Computed values

Within DFT-PBEsol, PdPt3Al8 in Pm-3m (remark: doubtful) is found to have a D(E) averaged from about 0.4 eV below to about 0.4 eV above E$_F$ of 0.343 states/eV per atom.
TlPF6 in R-3m (-0.8% biaxial strain in the (0001) plane) was studied in optB88-vdW, where its E(ε) − E(0) equals 0.479 meV atom⁻¹ and its direction-averaged in-plane stress σ$_{ip}$ (positive for tension) equals -0.552 GPa.
Within r2SCAN+rVV10, Mo3Se4Te2 in P-3m1 is found to have a formation enthalpy of -0.37 eV per atom.
Within DFT-HSE06, ScRhTe in F-43m (+1.5% biaxial strain in the (001) plane) is found to have a calculated energy gap of 0.89 eV.
Within DFT-r2SCAN, orthorhombic Rb$_3$K$_3$Hg$_3$TeSe$_2$ in No. 44 is found to have a one-third of the trace of the high-frequency dielectric tensor of 5.614 and an isotropically averaged refractive index n(λ → ∞) of 2.369.
Within r2SCAN+D3(BJ)-ATM, tetragonal Zr$_2$SiGeO$_8$ in No. 119 is found to have a mean atomic volume of 11.3 Å³/atom.
tetragonal SrNbNO$_2$ in No. 99 was studied in QSGW, where its calculated direct gap E$_g$,dir equals 4.158 eV. Experiment gives SrNbNO2 (perovskite, I4/mcm) a band gap of 1.8 eV (powder, UV-vis diffuse reflectance spectroscopy).
Y2IrAgC in P4/mmm was studied in DFT-HSE06, where its D(E) averaged from about 0.4 eV below to about 0.4 eV above E$_F$ equals 0.256 states/eV per atom and its highest Γ-point phonon frequency of the simulation cell equals 980.3 cm^-1.
Within DFT (LDA), cubic LiZrRhSn in No. 216 is found to have a mean atomic volume of 16.1 Å³/atom.
trigonal TiPt$_3$S$_6$Se$_2$ in No. 156 was studied in GFN1-xTB (tight binding) (remark: doubtful: it relaxed to a cell whose proportions differ from the given one's by over 8%), where its D(E) averaged from about 0.4 eV below to about 0.4 eV above E$_F$ equals 0.834 states/eV per atom.
Within DFT-PBEsol, ReSn4 in I4/mmm is found to have a formation enthalpy of 0.20 eV per atom.
Within DFT-PBEsol, tetragonal NaZn$_2$AlO$_4$ in No. 121 is found to have a calculated energy gap of 2.05 eV.
Within DFT (LDA), Ta8AlGaGe2 in P422 (remark: doubtful: it includes the strain energy of another functional's geometry) is found to have an E$_{mix}$ (ref. Ta$_4$AlGe and Ta$_4$GaGe, both I422) of -0.085 meV atom⁻¹.
Within SevenNet-0 (machine-learned potential), orthorhombic Pt$_2$AgZn in No. 25 is found to have a formation enthalpy of -0.17 eV per atom.
tetragonal Ga$_2$Al$_2$B$_3$As$_7$ in No. 119 was studied in DFT-r2SCAN, where its hole eff. mass (directional harmonic avg.) equals 0.207 m₀.
trigonal BaMgSbH in No. 156 was studied in DFT (LDA), where its hole eff. mass (directional harmonic avg.) equals 0.488 m₀.